{"formula": "Hf2ZrCN2", "sg": "C2", "case": "+2.4% biaxial strain in the (001) plane", "xc": "GGA-PBE", "remark": "doubtful", "energy relative to the unstrained cell [meV/atom]": 21.06}
{"formula": "zinc-blende CdSe", "sg": "F-43m", "case": "+3% uniaxial strain along [001], other dimensions held", "xc": "B3LYP", "calculated smallest direct gap [eV]": 1.437, "measured": "unstrained CdSe (sphalerite, F-43m): band gap 1.7 eV (300 K, direct)"}
{"formula": "Si3Ge5", "sg": "P-43m", "case": "-0.5% biaxial strain in the (001) plane", "xc": "GGA-PBE", "energy relative to the unstrained cell [meV/atom]": 0.460, "mean in-plane stress, positive in tension [GPa]": -0.665}
{"formula": "ZrSe2 (zirconium diselenide)", "case": "ultrathin sheet", "xc": "r²SCAN", "hole mass (harmonic mean over directions) [m_e]": 0.203}
{"formula": "WCoPtNi", "sg": "Pmmm", "xc": "optB88-vdW", "remark": "doubtful: it includes the strain energy of another functional's geometry", "formation energy [eV per atom]": -0.03}
{"formula": "Ag2Al3", "sg": "P-3m1", "xc": "PET-OMat-S (machine-learned potential)", "volume [Å³ per atom]": 18.3}
{"formula": "CoFeN2", "sg": "P-4m2", "xc": "SCAN", "density of states within about 0.2 eV of the Fermi level [states/eV per atom]": 0.598, "mean Fermi velocity [10⁵ m/s]": 3.257}
{"formula": "In6GaAs7", "sg": "R3m", "case": "+1% biaxial strain in the (0001) plane, other dimensions held", "xc": "GGA-PBE", "energy relative to the unstrained cell [meV/atom]": 2.049, "mean in-plane stress, positive in tension [GPa]": 1.145}
{"formula": "wurtzite gallium phosphide", "case": "-2% biaxial strain in the (10-10) plane", "xc": "GFN1-xTB (tight binding)", "lowest optical phonon at the zone centre (negative if imaginary) [cm⁻¹]": 68.37}
{"formula": "manganese aluminum boride MAB phase", "xc": "GGA-PBEsol", "lattice constant a [Å]": 2.877, "lattice constant b [Å]": 11.03, "lattice constant c [Å]": 2.807, "density [g/cm³]": 5.910, "mean distance to the nearest neighbour [Å]": 1.997, "measured": "a = 2.922, b = 11.072, c = 2.897 Å (powder XRD, on the paper's own axes)"}
{"formula": "orthorhombic barium titanate", "case": "-3% biaxial strain in the (001) plane", "xc": "rigid-ion Morse (force field)", "remark": "doubtful", "energy relative to the unstrained cell [meV/atom]": 26.73, "mean in-plane stress, positive in tension [GPa]": -11.62}
{"formula": "berthierite (FeSb2S4)", "xc": "r²SCAN", "remark": "doubtful", "longest distance from S to its first shell of neighbours [Å]": 2.459}
{"formula": "ZnCd2Hg3S3Te3", "sg": "Cm", "case": "+1% biaxial strain in the (001) plane", "xc": "DFT-LDA", "calculated band gap [eV]": 0.00}
{"formula": "NbP (niobium phosphide)", "sg": "I41md", "case": "at 2.5 GPa", "xc": "GGA-PBEsol", "change in volume [%]": -1.242}
{"formula": "SnSi6Ge7", "sg": "R3m", "xc": "GGA-PBEsol", "volume [Å³ per atom]": 22.2}
{"formula": "SrCaZrTiO6", "sg": "P-421m", "xc": "MACE-MPA-0 (machine-learned potential)", "energy relative to the I-4 order [meV/atom]": 2.789}